First-principles data

When wurtzite GaN in P63mc is calculated with DFT (LDA), the calculated smallest valence-to-conduction band gap at the same k-point is 1.940 eV. As measured, GaN (P63mc) has a band gap of 3.42 eV (wurtzite, 300 K). We ran DFT-PBEsol on TaSi2CGe2 in #156 and found that its volume is 15.4 Å^3/atom. We ran SevenNet-0 (machine-learned potential) on BaSr2Hf3O9 in #164 and found that its bulk modulus is 165 GPa. We ran DFT-PBEsol on tin in #74 and found that its volume is 26.8 Å^3/atom. Measurements on Sn (I41/amd) find a volume of 27.06 Å³/atom (298 K, diffraction). We ran rev-vdW-DF2 on Au2WS4 in #46 and found that its enthalpy of formation is -0.05 eV per atom. When Te2MoO9 in #164 is calculated with PET-OMat-S (machine-learned potential), the bulk modulus is 173 GPa. When YInAl2O6 in #155 is calculated with DFT-PBE, the calculated band gap is 2.23 eV. We ran DFT-PBE on HfSi2O6 in #21 (at 8 GPa) and found that its calculated smallest valence-to-conduction band gap at the same k-point is 5.248 eV. When HfTi3O8 in P2/m is calculated with DFT (LDA), the enthalpy of formation is -3.72 eV per atom. When ordered HgS0.5Se0.5 in #156 is calculated with PET-OMAD-S (machine-learned potential), the lowest ω_opt(Γ) (< 0 if imaginary) is 19.63 cm-1. When SrMnSbF in P4/nmm (+1.5% biaxial strain in the (001) plane, other dimensions held) is calculated with DFT-PBE, the maximum atom-resolved spin moment is 4.340 Bohr magnetons. We ran BLYP+D3 on K2Au2I3Cl3 in Fmm2 and found that its volume is 37.2 Å^3/atom. When AgH2AlCO5 in Imma is calculated with r²SCAN+D3(BJ) (remark: doubtful: it includes the strain energy of another functional's geometry), the enthalpy of formation is -1.61 eV per atom. We ran DFT-PBE on VMnNiSi in #216 (at 16 GPa) and found that its cell parameter a is 5.573 angstrom, its ρ is 7.393 g/cc and its mean nearest-neighbour (NN) spacing is 2.413 angstrom. When Y2CuO4 in I4/mmm is calculated with DFT-PBEsol, the ρ is 5.997 g/cc, the mean nearest-neighbour (NN) spacing is 2.092 angstrom, the cell parameter a is 3.826 angstrom, the length of lattice vector c is 11.55 angstrom and the mean bond length between the Y site and its 4 nearest neighbours is 2.226 angstrom. Experiment gives Y2CuO4 (I4/mmm) a = 3.86, c = 11.72 Å (powder, X-ray diffraction). When Mg2CuZnO4 in #99 is calculated with MACE-MPA-0 (machine-learned potential), the volume is 9.8 Å^3/atom.